DFT results

| Crystal | Symmetry | System | Method | Remark | Result | measured |
|---|---|---|---|---|---|---|
| C1b MnRhSb(110) surface | - | slab thickness = 6.4 Å | GGA-PBEsol | - | net magnetic moment 1.31 μB per atom | - |
| orthorhombic Zr₂Ru₃PdSi₃(010) surface | Amm2 | slab thickness = 5.4 Å | HSE12s | - | computed band gap 0.00 eV | - |
| triclinic Ag₅Zn₂Ga₄ | P1̄ | neutral Ag vacancy (site 3 of 3), 33-atom supercell | r²SCAN | - | mean outward shift of the defect site's first shell of neighbours -0.055 Å; largest shift of a host atom 0.207 Å | - |
| trigonal ZrNb₂Si₂C₅ | P3m1 | As incorporated on the C sublattice (next to 4 Nb), 1 in every 20 substituted | WC | - | density of states within about 0.4 eV of the Fermi level 0.259 states/eV per atom | - |
| cinnabar-type mercury selenide | P3₂21 | Pt incorporated on the Hg sublattice, 1 in every 12 substituted | rVV10 | - | substitution energy 0.65 eV | - |
| cubic tellurium(001) surface | Pm3̄m | slab thickness = 16.2 Å | r2SCAN+SOC | doubtful | work function 4.70 eV | Te (A8, P3121): work function 4.76 eV (photoelectric) |
| cubic Mn₂CoSn(110) surface | F4̄3m | slab thickness = 6.3 Å | GGA-PBEsol | - | mean distance to the nearest neighbour 2.504 Å; distance between the film's outermost nuclei 5.047 Å; shortest distance between two atoms 2.407 Å | - |
| NiCu | C2/m | (001) surface, 11.5 Å film | GGA-PBEsol | - | work function 4.45 eV | - |
| WRh₂Cu | - | (100)-oriented film, thickness ≈ 8 Å, indexed as {110} in the underlying tetragonal cell | GGA-PBEsol | - | density of states within about 0.2 eV of the Fermi level 1.034 states/eV per atom | - |
| tetragonal FeCoPdNi | P4mm | - | GGA-PBEsol | - | net magnetic moment 1.37 μB per atom | Fe0.25Co0.25Ni0.25Pd0.25 (alloy, Fm-3m): saturation moment per atom 1.458 μB (50 K, isothermal magnetization curve) |
| tetragonal V₄W₃Cr | P4/mmm | - | SevenNet-l3i5 (machine-learned potential) | - | volume 14.1 Å³ per atom | - |
| stannite copper zinc germanium selenide | - | - | r2SCAN0 | doubtful | computed widest gap near the Fermi level 1.856 eV | Cu2ZnGeSe4 (tetragonal): band gap 1.63 eV |